crystal	space group	case	experimental value	method	remark	result
Al2RhRu	P4/mmm, no. 123	(110) slab, 10.6 Å film	-	PBE	-	mean NN distance 2.562 angstrom; slab thickness d between the centres of the outermost atoms 8.512 angstrom; separation of the closest pair of atoms 2.517 angstrom
Al2InScO6	R3, no. 146	-	-	HSE03	-	calculated largest gap near EF 4.752 eV; calculated HOMO-LUMO gap 4.752 eV
Sn2GeSi	P-4m2, no. 115	Si-site Co (Co_Si), 1 in 8	-	PBEsol	-	a-axis lattice constant 4.274 angstrom; lattice parameter c 6.014 angstrom; mean dopant–neighbour distance over the 4 closest atoms 2.460 angstrom; relative change in volume per atom -0.993 %
pyrite-type titanium(IV) oxide	Pa-3, no. 205	-	TiO2 (P42/mnm): formation enthalpy = -943.9 kJ/mol, or -3.261 eV/atom (298 K, CODATA review of thermochemical data)	MACE-MPA-0 (machine-learned potential)	-	formation energy per atom -2.98 eV per atom
tin monocarbide (SnC)	Pnnm, no. 58	(001) slab, 5.3 Å film	-	PBE	-	average DOS within approximately ±0.2 eV of the Fermi level 0.491 states/eV per atom
MoSi3C4	P3m1	neutral C vacancy (site 3 of 4), 32-atom cell	-	r2SCAN	-	average DOS within approximately ±0.4 eV of the Fermi level 0.251 states/eV per atom
WSeS	P-3m1	-	WSeS (P3m1): optical gap = 1.89 eV (film, 1 layer, 4 K, reflectance contrast and photoluminescence)	LAK	-	calculated energy gap 0.93 eV
Sn2GeSeTe2	P3m1, no. 156	(11-20) slab, 4.3 Å film	-	HSE06@PBE	-	calculated energy gap 1.33 eV
barium metaantimonate (BaSb2O6)	P-31m, no. 162	neutral Sb vacancy (V_Sb), 27-atom cell, from the pure elements	-	PBEsol	-	defect formation enthalpy ΔHf 13.54 eV
SnGe3	Cm	-	-	PBEsol	-	average DOS within approximately ±0.4 eV of the Fermi level 0.102 states/eV per atom
lanthanum sesquioxide (La2O3)	P6/mmm, no. 191	neutral La vacancy (V_La), under +2% of biaxial strain in the (0001) plane, 30-atom cell	-	AM05	doubtful: the moment doesn't fit the electron count, so bands are partly filled on this k-mesh	total magnetization of the cell 1.91 μ_B; maximum atom-resolved spin moment 0.126 μ_B
GaAl3N4	Pm-3m, no. 221	N-site S (S_N) (next to 6 Al), 1 in 16	Al0.75Ga0.25N (alloy, wurtzite, P63mc): band gap = 5.25 eV (film, 300 K, deep-UV photoluminescence)	HSE06	-	calculated largest gap near EF 2.730 eV; calculated HOMO-LUMO gap 0.000 eV
ZrSeS	-	sheet	-	HSEsol	doubtful	ionisation energy 6.25 eV
magnesium metasilicate (MgSiO3)	C2/m, no. 12	(100) slab, 20.8 Å film	-	PBE+D3(BJ)	-	electron affinity 3.38 eV
MoW3	Cmmm, no. 65	(010) slab, 6.7 Å film	-	r²SCAN+SOC	-	E_surf 3.50 J/m^2
AlFeLuO4	Cm, no. 8	-	-	r2SCAN	-	maximum atom-resolved spin moment 3.649 μ_B
WHfO4	I-4m2, no. 119	(100) slab, 8.1 Å film	-	vdW-DF-cx	doubtful: it includes the strain energy of another functional's geometry	E_surf 1.21 J/m^2
LaSi2NbO8	I-4m2, no. 119	-	-	LDA	doubtful	hole effective mass (harmonic mean over directions) 1.201 m₀
VMo2WS8	Cm, no. 8	-	-	PBE+D3(BJ)	doubtful	average DOS within approximately ±0.4 eV of the Fermi level 0.244 states/eV per atom
PbFCl-type zirconium oxide sulfide	-	(101) slab, 9.3 Å film	-	PBE0	-	calculated energy gap 2.97 eV
CuPt-ordered Ga2PAs	-	neutral Ga on the As site (Ga_As), 28-atom cell	undoped Ga2PAs (alloy, F-43m): band gap = 2.0 eV (300 K)	WC	doubtful	calculated largest gap near EF 0.403 eV
TaHfN2	P-6m2, no. 187	N-site C (C_N), 1 in 18	-	LDA	-	substitution energy E_sub 1.97 eV
AlGa3As4	P-4m2, no. 115	under +1% of biaxial strain in the (001) plane	-	PBEsol	-	a-axis lattice constant 4.066 angstrom
ferroelectric orthorhombic zirconium(IV) oxide	-	(100) slab, 8.0 Å film	ZrO2 (phase not stated): electron affinity = 2.4 eV	AM05	-	electron affinity 3.20 eV
AlIn5N6	P3m1, no. 156	In-site Pb (Pb_In) (site 1 of 5), 1 in 15	-	PET-OMAD-S (machine-learned potential)	-	substitution energy E_sub 1.77 eV
wurtzite indium mononitride	-	(11-20) slab, 7.0 Å film	InN (P63mc): electron affinity = 5.8 eV (approximate)	LDA	-	electron affinity 5.13 eV
SnSi2O6	C2/c, no. 15	-	-	PBEsol	-	calculated minimum vertical band gap 3.005 eV
GaInS3	R3c, no. 161	(11-20) slab, 6.4 Å film	bulk GaInS3 (P61): band gap = 2.73 eV (imaging spectroscopic ellipsometry)	PBEsol	-	calculated minimum vertical band gap 1.326 eV
hexagonal zinc monosulfide	-	(10-10) slab, 9.8 Å film	bulk ZnS (2H, P63mc): band gap = 3.91 eV (2 K, gap at Gamma)	HSE06@PBE	-	calculated energy gap 3.51 eV
BaSrHfZrO6	Pmmm	-	-	PBE+D3(BJ)	-	maximum zone-centre vibrational frequency of the computational cell 793.7 cm⁻¹
Al3Ga4InSb4As4	Pm, no. 6	-	-	PET-OMat-S (machine-learned potential)	-	formation energy per atom -0.22 eV per atom
Li2SbNbO6	R-3	(11-20) surface, 10.3 Å film	-	PBEsol	-	electron affinity 4.97 eV